First-principles data

According to DFT (PBE), Ti5Ge2C3 (R-3m, rhombohedral) has a formation energy per atom of -0.8 eV per atom.
According to r2SCAN+rVV10, CaHf3S6F2 (R-3m, rhombohedral) has a formation energy per atom of -2.4 eV per atom.
According to r2SCAN meta-GGA, Cu2BeSiTe4 (P-42m, tetragonal) has a formation energy per atom of -0.2 eV per atom.
At the r2SCAN meta-GGA level, TiFeCo4Ge2 (R-3m, rhombohedral) shows a formation energy per atom of -0.3 eV per atom.
At the r2SCAN meta-GGA level, Hf2Al3Ge3 (P-4m2, tetragonal) shows a formation energy per atom of -0.3 eV per atom.
At the DFT (PBE) level, LiMnSb (P4/nmm, tetragonal) shows a formation energy per atom of -0.3 eV per atom.
According to HSEsol, MgBeTe2 (I-42d) has a formation energy per atom of -0.7 eV per atom.
At the r2SCAN+rVV10 level, AuTeI3 (C2/m, monoclinic) shows a formation energy per atom of 0.0 eV per atom.
According to r2SCAN+U, SrY2O4 (Cmcm, orthorhombic) has a formation energy per atom of -3.7 eV per atom.
At the r2SCAN meta-GGA level, TbRhBi (F-43m, cubic) shows a formation energy per atom of -0.9 eV per atom.
Experimentally, CsPbI3 (Pnma) has a formation enthalpy of -538.9 kJ/mol (solution calorimetry in DMSO). According to DFT (PBE), gamma-CsPbI3 (Pnma, orthorhombic) has a formation energy per atom of -1.1 eV per atom.
According to r2SCAN meta-GGA, KNbF6 (P42/mcm) has a formation energy per atom of -3.4 eV per atom.